| Compound | Symmetry | Theory | Remark | Volume per atom [Å^3/atom] | experiment |
|---|---|---|---|---|---|
| NbPb2 | Fddd | SG4 | - | 23.5 | - |
| Ba6PdAg5 | Cmmm | MACE-MPA-0 (machine-learned potential) | - | 34.3 | - |
| SrNi2F6 | C2/m | CHGNet 0.3.0+D3(BJ) (machine-learned potential) | - | 14.1 | - |
| MnSn4Te5 | I4 | PBEsol | not the ground state | 29.6 | - |
| HfTaAu | P4/nmm | PET-OMAD-S (machine-learned potential) | - | 18.4 | - |
| scrutinyite-type SnO2 | - | MACE-MPA-0 (machine-learned potential) | - | 12.3 | SnO2 (P42/mnm): volume = 11.92 Å³/atom (diffraction) |
| ordered Sn0.8Ge0.2S0.8Se1.2 | Cm | rVV10 | - | 25.1 | - |
| BaYSe2H | P4/mmm | HSE06 | - | 26.4 | - |
| NbAuAl | P-6m2 | r2SCAN | - | 16.9 | - |
| Cd2MnNbO6 | C2 | PBEsol | not the ground state | 11.5 | - |
| Ni7PdCu2Ag2 | P1 | EAM (force field) | - | 12.7 | - |
| ordered Li2S0.5Se0.5 | P4/mmm | r2SCAN | - | 16.5 | - |
| V2Pt3Se5Te5 | Cm | r2SCAN+D3(BJ) | - | 23.1 | - |
| BaPtGaSnGe | Aem2 | r2SCAN | - | 23.5 | - |
| Pt2NiCu3 | I4_1/amd | MACE-MPA-0 (machine-learned potential) | - | 13.1 | - |
| Y2CuTe | Cmcm | PET-OMat-S (machine-learned potential) | - | 25.6 | - |